Calculated properties

Calculations on RbTi$_4$GeO$_2$Te$_2$ (P4/mmm) with r2SCAN meta-GGA yield a volume of 20.2 Å³ per atom.
Calculations on CuSO4·H2O (P-1) with r2SCAN meta-GGA yield a volume of 9.8 Å³ per atom. Experiment gives CuSO4·H2O (P-1) a volume of 9.69 Å³/atom (100 K, diffraction).
With r2SCAN meta-GGA, we obtain for Ti$_{21}$W$_2$O$_{48}$ (Pmm2) a volume of 10.7 Å³ per atom.
With r2SCAN meta-GGA, we obtain for low-temperature phase MnBi a volume of 24.3 Å³ per atom. Experimentally, it has a volume of 24.50 Å³/atom (diffraction).
With r2SCAN meta-GGA, we obtain for fluorite-type NiSi$_2$ a volume of 13.0 Å³ per atom. In experiments on it, the volume is 13.17 Å³/atom (diffraction).
With r2SCAN meta-GGA, we obtain for ScNi (Pm-3m) a volume of 15.6 Å³ per atom. In experiments on it, the volume is 15.94 Å³/atom (diffraction).
Calculations on HfSb$_2$S$_5$ (R-3m) with r2SCAN+rVV10 yield a volume of 23.7 Å³ per atom.
With r2SCAN meta-GGA, we obtain for NbC (P6$_3$/mmc) a volume of 11.2 Å³ per atom. Measurements on NbC (Fm-3m) find a volume of 11.16 Å³/atom (diffraction).